First-principles data

Cs (No. 194)
functional: PBE+D3(BJ)
density of states within about 0.2 eV of the Fermi energy: 1.074 states/eV per atom
mean Fermi speed: 6.296 10⁵ m/s
energy relative to bcc: 0.10 meV atom⁻¹

InGaSSe, isolated sheet
functional: PBEsol
remark: doubtful
VBM depth below vacuum: 5.75 eV

SrMg2P2 (No. 164), in the SrMg2As2 lattice
functional: SCAN
conduction-band effective mass: 0.41 mₑ

TaWS2Se2 (No. 156), at 2 GPa
functional: LDA (VWN)
density of states within about 0.2 eV of the Fermi energy: 0.442 states/eV per atom

ordered Zr0.6Ti0.4N (No. 12), ε_biax = -1.5% in the (100) plane
functional: PBE
density of states within about 0.2 eV of the Fermi energy: 0.395 states/eV per atom
strain energy per atom: 8.919 meV atom⁻¹
average in-plane stress (tensile positive): -8.757 GPa

MgAg5Cd4 (P4/mmm), -1% biaxial strain in the (110) plane
functional: PET-OMAD-S (machine-learned potential)
strain energy per atom: 1.807 meV atom⁻¹
average in-plane stress (tensile positive): -1.659 GPa

Al3NPSb (No. 156)
functional: PET-MAD-S 1.6 (machine-learned potential)
remark: without LO-TO splitting
maximum zone-center phonon frequency (no LO-TO splitting): 713 cm⁻¹

half-Heusler TiPtSn, ε_biax = -1.5% in the (001) plane
functional: PBE
strain energy per atom: 5.872 meV atom⁻¹
average in-plane stress (tensile positive): -2.874 GPa

LiAgB2Si2 (No. 164), at 1.5 GPa
functional: PBE
volumetric change: -1.984 %

RuCo2NiSi8 (No. 123), at 6 GPa
functional: PBEsol
density of states within about 0.4 eV of the Fermi energy: 0.339 states/eV per atom

Eu2Ir6Rh6P7 (No. 147)
functional: PBE+U
lattice parameter a: 9.664 Å
c: 3.897 Å

ordered AlP0.6As0.4 (No. 160)
functional: PET-OMat-S (machine-learned potential)
volume: 21.9 Å^3/atom

CoPdSi2 (No. 4), -2.4% uniaxial deformation along [100]
functional: PBEsol
lattice parameter a: 4.490 Å
cell length b: 4.652 Å
c: 4.671 Å
ρ_calc: 7.545 g/cm3
average nearest-neighbor distance: 2.378 Å
minimum distance from Co to its nearest neighbors: 2.349 Å

Ga5SbN4As2 (No. 156), in the Ga5AlN4As2 lattice
functional: r2SCAN
density of states within about 0.4 eV of the Fermi energy: 0.173 states/eV per atom

ordered ZnSe0.5Te0.5 (No. 160)
functional: Stillinger-Weber (force field)
volume: 25.6 Å^3/atom

Na2Sr2CS (No. 174), +3% strain along [0001], no Poisson relaxation
functional: PBEsol
average nearest-neighbor distance: 2.788 Å
minimum distance from S to its nearest neighbors: 2.794 Å
maximum first-shell S–neighbour separation r_max: 3.178 Å

NbOTe, isolated sheet, in the NbOSe lattice
functional: PBE
density of states within about 0.2 eV of the Fermi energy: 1.125 states/eV per atom

Cd3SeTe2 (P3m1), -1.2% uniaxial strain along [0001]
functional: PET-MAD-S 1.6 (machine-learned potential)
remark: without LO-TO splitting
maximum zone-center phonon frequency (no LO-TO splitting): 177 cm⁻¹

Mn2Ni4HgGe (No. 166)
functional: r2SCAN
magnetic moment per atom: 1.18 μB per atom

Mn2Pt2GaBi (No. 160), ferromagnetic
functional: PW91
magnetic moment per atom: 1.27 μB per atom

Hf3GeO8 (No. 115)
functional: r²SCAN0
calculated direct band gap: 3.673 eV

wurtzite InSb
functional: PET-OMat-S (machine-learned potential)
volume: 36.5 Å^3/atom
measured: InSb (F-43m): volume 34.12 Å³/atom (diffraction)

LiCa2Tl (No. 225)
functional: MACE-MPA-0 (machine-learned potential)
incompressibility: 23 GPa

SnC3O8 (No. 156)
functional: PBE0@PBE
calculated band-gap energy: 3.94 eV